Computed values

formula & symmetry & case & functional & remark & result & expt. \\
\hline
LiCrRu₂ & Fm3̄m & +1% (001) biaxial strain & PBE & - & lowest optical-branch frequency at the BZ center (negative for an imaginary mode) 94.28 cm^-1 & - \\
KLaCrO4 & Cmmm & Amm2 order with 67% unlike pairs & CHGNet 0.3.0 (machine-learned potential) & - & max. Γ phonon freq. (computed cell) 543.0 cm^-1; energy relative to the I4mm ordering -1.079 meV per atom & - \\
Cs₂Rb₄Mn₂O₅ & C2/m & - & PBE+U & - & net magnetic moment μ 0.00 μ_B/atom & - \\
ordered AlP₀.₂₅Sb₀.₇₅ & P4̄m2 & +3% shear deformation between [001] and [110] & optB88-vdW & - & computed smallest direct gap 0.860 eV & - \\
Ga2AsBr & R3m & +1% biaxial strain in the (0001) plane & PBE0@PBE & doubtful: the step to a band edge, which was taken from another method's bands, may not hold here & computed smallest direct gap 2.353 eV & - \\
GaSi11 & Cm & - & LDA & - & formation energy per atom 0.25 eV atom⁻¹ & - \\
ordered In₀.₂₅Ga₀.₂₅Al₀.₅N & P4̄2m & +4.5% (100) biaxial strain, out-of-plane dimension fixed & LDA & - & me* 0.18 m_e & - \\
LiNbO3-type lithium tantalate & - & - & PBE0@PBE & - & computed energy band gap 6.33 eV & band gap = 4.7 eV \\
TaSiC₂ & P3m1 & -1.5% (0001) biaxial strain, out-of-plane dimension fixed & PBE & - & DOS within ~0.2 eV of EF 0.227 states/eV per atom & - \\
YSc2InN4 & P4/mmm & - & PBE & - & elastic stiffness coefficient c13 113.5 GPa; elastic stiffness coefficient c33 316.2 GPa; elastic stiffness coefficient c44 120.4 GPa; Poisson's ratio νH in the Hill approximation 0.230; polycrystalline P-wave velocity 7.614 km/s; vt (polycrystal) 4.510 km/s & - \\
tin (Sn) & Fd3̄m & under 8 GPa & WC & doubtful: the gap is so narrow that the bands may be crossed or inverted & computed energy band gap 0.05 eV & Sn (α (gray tin), Fd-3m) at ambient pressure: band gap = 0.0 eV (zero-gap) \\
wurtzite aluminum nitride & - & +3.6% (0001) biaxial strain, out-of-plane dimension fixed & PBEsol & without LO-TO splitting & maximum zone-center phonon frequency (no LO-TO splitting) 669 cm^-1 & AlN (F-43m): highest zone-centre phonon = 646 cm⁻¹ (film, infrared spectroscopic ellipsometry) \\
ReMoSe₄ & P3̄m1 & fixed SnMoSe₄ cell & optB88-vdW & - & DOS within ~0.4 eV of EF 0.410 states/eV per atom & - \\
ordered WS₁.₅Se₀.₅ & Cm & +2% (100) biaxial strain & PBE0 & - & computed energy band gap 1.87 eV & - \\
Cd₃SSeTe & P3m1 & - & PET-OMat-S (machine-learned potential) & - & bulk modulus K 42 GPa & - \\
platinum disulfide (PtS₂) & P3̄m1 & +1.6% (0001) biaxial strain & PBE+D3(BJ) & - & strain perpendicular to the (0001) plane -2.296 % & - \\
Co3Pd & P-6m2 & - & MACE-MPA-0 (machine-learned potential) & - & modulus of rigidity (Hill average) 86.74 GPa; Hill-averaged Young's modulus 225.9 GPa; elastic stiffness coefficient c11 322.9 GPa; elastic stiffness coefficient c12 147.2 GPa; elastic stiffness coefficient c13 104.4 GPa; elastic stiffness coefficient c33 354.9 GPa & - \\
ordered Ti₀.₅Hf₀.₅Si₀.₅Ge₀.₅ & Pmmm & - & PBEsol & - & DOS within ~0.2 eV of EF 0.534 states/eV per atom & - \\
SnO2 & P42/nmc & - & SCAN & - & cell volume per atom 11.2 A^3/atom & SnO2 (P42/mnm): volume = 11.92 Å³/atom (diffraction) \\
TaNbVN3 & P-6 & - & PBE & doubtful: the k-mesh, or the interpolation on it, may be too coarse & DOS within ~0.2 eV of EF 0.221 states/eV per atom & - \\
orthorhombic GeS & Pnma & +3.6% biaxial strain in the (100) plane & rev-vdW-DF2 & - & me* 0.31 m_e & - \\
ordered InGa₀.₅Al₀.₅O₃ & R3 & +2% uniaxial strain parallel to [0001] & mBJ & - & computed energy band gap 4.10 eV & - \\
Sr2ZrTiO6 & I4/m & -0.5% uniaxial strain along [001] & r2SCAN & without LO-TO splitting & maximum zone-center phonon frequency (no LO-TO splitting) 825 cm^-1 & - \\
TiPtS2Se2 & - & sheet & PBEsol & - & computed smallest direct gap 0.739 eV & - \\